Calculated properties

According to DFT-HSE06, RbK2H2F [I4/mmm] has a computed minimum direct band gap of 4.968 eV.

According to HISS, Ti3PtSe8 [P-3m1] (on the lattice of Hf3PtSe8) has a computed minimum direct band gap of 0.978 eV.

According to DD-r2SCANH, HgSc2Se2Te2 [C2] has a computed minimum direct band gap of 2.309 eV.

At the GW (G0W0 from PBE) level, AgLi2LaP2 (silver lithium lanthanum phosphide) [P-3m1] shows a computed minimum direct band gap of 0.570 eV.

According to DFT-HSE06, B3 BeTe (-0.75% [001] uniaxial strain) has a computed minimum direct band gap of 4.448 eV. Experiment gives unstrained BeTe (F-43m) a smallest direct gap of 4.1 eV (298 K).

According to r2SCAN+D3(BJ)-ATM, LiLa2CuO2Se2 [P-4m2] has a computed minimum direct band gap of 2.292 eV.

At the DFT-HSE06 level, ordered Mg0.2Cd0.2Zn0.6S [R3m] (+2% [1-100] uniaxial strain) shows a computed minimum direct band gap of 2.830 eV.

At the AM05 level, RbPtO6Cl [P312] (-1% [0001] uniaxial strain) shows a computed minimum direct band gap of 1.813 eV.

At the DFT-r2SCAN level, Cs2RbInI4 [P2/m] shows a computed minimum direct band gap of 3.381 eV.

At the DFT-HSE06 level, tetragonal Cu2HgI4 (-3% [001] uniaxial strain) shows a computed minimum direct band gap of 1.951 eV, a ΔE vs. the undeformed cell of 1.466 meV per atom and a σ (uniaxial, tension positive) of -0.440 GPa. Experiment gives Cu2HgI4 (I-42m) a band gap of 1.96 eV (film, optical measurement).

According to HISS, MgY2HfO6 (magnesium yttrium hafnium oxide) [R-3] has a computed minimum direct band gap of 6.941 eV.

According to DFT-r2SCAN, Li4CdN2 (lithium cadmium nitride) [R-3m] has a computed minimum direct band gap of 1.758 eV.

At the DFT-HSE06 level, SrPbSeO6 [P312] shows a computed minimum direct band gap of 3.196 eV.

According to r2SCAN0, ordered Mg0.5Zn0.5O [P4/nmm] (under 4 GPa) has a computed minimum direct band gap of 6.171 eV. In the lab, Mg0.5Zn0.5O (alloy, P63mc) shows a band gap of 4.5 eV (film).

According to rSCAN, Mg5HgO6 (magnesium mercury oxide) [P-3m1] has a computed minimum direct band gap of 1.789 eV.

According to evGW0@r2SCAN, ordered PbCdSe1.5Te0.5 [Pm] has a computed minimum direct band gap of 1.862 eV.

At the DFT-HSE06 level, ordered Ga0.4Al0.6As [Cm] (-0.8% [100] uniaxial strain) shows a computed minimum direct band gap of 2.152 eV, a ΔE vs. the undeformed cell of 0.614 meV per atom and a σ (uniaxial, tension positive) of -1.073 GPa.

At the DFT (LDA) level, KLi2LaP2 (potassium lithium lanthanum phosphide) [P-3m1] shows a computed minimum direct band gap of 1.416 eV.

According to GW (G0W0 from r2SCAN), La2Ti2O7 [C2/m] has a computed minimum direct band gap of 6.168 eV. In the lab, La2Ti2O7 (monoclinic perovskite, P21) shows a band gap of 3.8 eV.

At the DFT-HSE06 level, AgYS2 [I41/amd] shows a computed minimum direct band gap of 3.475 eV and a reciprocal of the direction-averaged inverse hole effective mass of 0.462 m₀.

According to DFT-PBEsol, SrSn2S3 (strontium tin sulfide) [P-3m1] has a computed minimum direct band gap of 0.394 eV.

According to DFT-HSE06, Cs2SrCl4 (cesium strontium chloride) [I4/mmm] (lattice fixed to that of Cs2CaCl4) has a computed minimum direct band gap of 6.455 eV.

According to HSE06+D3(BJ), Na2PtI6 [R-3] (-1.5% uniaxial strain along [11-20]) has a computed minimum direct band gap of 2.026 eV, a ΔE vs. the undeformed cell of 0.537 meV per atom and a σ (uniaxial, tension positive) of -0.355 GPa.

At the HISS+SOC level, MoSSe [Cm] (ε_biax = +0.75% in the (100) plane) shows a computed minimum direct band gap of 1.759 eV.